Calculated properties

With r2SCAN, we obtain for EuPd2Sn2 (P4/nmm) a magnetic moment of 1.39 μB/atom.
Calculations on cubic WO3 (+0.75% (001) biaxial strain) with GW (G0W0 from PBEsol) yield a computed Eg of 1.00 eV. In the lab, unstrained WO3 (P21/c) shows a band gap of 2.75 eV (crystalline).
With rVV10, we obtain for SbNiTe3 (C2/m) (P = 4.5 GPa) a V/N of 26.3 Å³/atom.
Calculations on Ba2HfZrO6 (P4/mmm) (+2.25% uniaxial strain along [001], other dimensions held) with r2SCAN yield a computed Eg of 3.78 eV.
With PBEsol, we obtain for a nanosheet of GeSe (isotropic in-plane strain of +3.2%) a harmonic mean of the directional hole effective masses of 0.262 m_0, a strain energy Es of 15.31 meV atom⁻¹ and a mean normal membrane stress (tension positive) of 1.757 N/m.
With PBEsol, we obtain for GeFe2O4 (Fd-3m) (at 12 GPa) a magnetic moment of 1.14 μB/atom.
Calculations on α-GaAsO4 (P3121) (-3% biaxial strain in the (11-20) plane) with PBE0@PBE yield a computed lowest direct bandgap of 5.737 eV.
Calculations on AlGa3As4 (Pm) with LDA yield an energy measured from that of the Cm ordering with an unlike-pair fraction of 42% of 0.105 meV atom⁻¹.
Calculations on KScZr2O6 (I-42m) with PBE (remark: doubtful: it includes the strain energy of another functional's geometry) yield an E_f of -3.02 eV atom⁻¹.
With PBEsol, we obtain for SrLaGaO4 (I4mm) an effective mass of electrons of 0.64 m_0.
With PBEsol, we obtain for WMo (Cmmm) a N(E) within ~0.2 eV of EF of 0.526 states/eV per atom, a mean magnitude of the group velocity on the Fermi surface of 7.993 10⁵ m/s and an E − E(Ama2) of -96.00 meV atom⁻¹.
Calculations on Zr2MoN3 (P-3m1) (uniaxially strained by -2.4% along [0001]) with PBEsol yield a N(E) within ~0.2 eV of EF of 0.530 states/eV per atom, a strain energy Es of 4.969 meV atom⁻¹ and a σ_uniaxial (tensile > 0) of -5.926 GPa.
With PBE+U, we obtain for Fe4Ta2O9 (P1) a unit-cell edge length a of 5.299 Å, a length of lattice vector b of 5.308 Å and a cell parameter along the c axis of 14.42 Å.
With PW91, we obtain for Li4TeO5 (P-1) (-4.5% (010) biaxial strain) a harmonic mean of the directional hole effective masses of 1.819 m_0.
With r2SCAN, we obtain for CdTe (P63/mmc) (using the MnTe cell parameters) (remark: doubtful) a N(E) within ~0.2 eV of EF of 0.137 states/eV per atom.
With PBEsol, we obtain for Pb2TiSnO6 (Amm2) an E_f of -1.95 eV atom⁻¹.
With PBEsol, we obtain for wurtzite BN (+0.8% (11-20) biaxial strain) a harmonic mean of the directional hole effective masses of 0.688 m_0, a strain energy Es of 2.255 meV atom⁻¹ and an average in-plane stress (tensile positive) of 8.067 GPa.
With HSE06, we obtain for La2YLuO6 (Pm) (-1.6% (100) biaxial strain) a computed lowest direct bandgap of 5.650 eV.
Calculations on Ta (Fm-3m) with r2SCAN yield a V/N of 18.7 Å³/atom. In experiments on Ta (P-421m), the volume is 18.44 Å³/atom (295 K, diffraction).
With PBE, we obtain for CrTa (Cmmm) an E_f of 0.15 eV atom⁻¹.
Calculations on CrGa4 (C2/m) (+2% (001) biaxial strain) with LDA yield a computed Eg of 0.00 eV.
With PBE, we obtain for Ba2SrTi3O9 (P3m1) (+1.5% (001) biaxial strain) (remark: doubtful: the cells may differ in a second way, such as a distortion that only some of them made, so their differences needn't come from the stated change) a strain energy Es of 3.840 meV atom⁻¹ and an average in-plane stress (tensile positive) of 3.492 GPa.
With BLYP, we obtain for a nanosheet of VOBr (isotropic in-plane strain of +0.75%) a magnetic moment of 0.67 μB/atom.
Calculations on Mg4SSeTe2 (R3m) with PET-OMAD-S (machine-learned potential) (remark: without LO-TO splitting) yield an ω_max(Γ) of 348 1/cm.
Calculations on Al5P3As2 (R3m) with GFN1-xTB (tight binding) yield a Voigt–Reuss–Hill shear modulus of 34.15 GPa, a Hill-averaged Young's modulus of 87.93 GPa, a single-crystal elastic constant C11 of 122.7 GPa, a single-crystal elastic constant C12 of 46.67 GPa, a single-crystal elastic constant C13 of 37.79 GPa and a single-crystal elastic constant C33 of 130.2 GPa.
With PBEsol, we obtain for Ni5AgSn2 (Amm2) an E_f of -0.12 eV atom⁻¹.
Calculations on Al5PAs2Sb2 (Cm) (uniaxially strained by +1.2% along [001]) with PBE yield a strain energy Es of 1.243 meV atom⁻¹ and a σ_uniaxial (tensile > 0) of 1.313 GPa.
Calculations on SrGaGeH (P3m1) (+1% (10-10) biaxial strain) with PET-OMat-S+D3(BJ) (machine-learned potential) yield a lowest zone-centre optic mode frequency (negative when imaginary) of 120.0 1/cm.
Calculations on Sr2ZrNbO6 (Amm2) (P = 2 GPa) with RPBE (remark: doubtful) yield a N(E) within ~0.2 eV of EF of 0.233 states/eV per atom.
With PBE, we obtain for Sc7InN8 (C2/m) (uniaxially strained by +2.25% along [010]) a V/N of 11.9 Å³/atom.
Calculations on Sr2TiReO6 (Fm-3m) with MACE-MPA-0 (machine-learned potential) yield a bulk modulus B of 170 GPa.
With CHGNet 0.3.0 (machine-learned potential), we obtain for BaNi2As2 (C2/m) (+2% (001) biaxial strain) a V/N of 20.7 Å³/atom.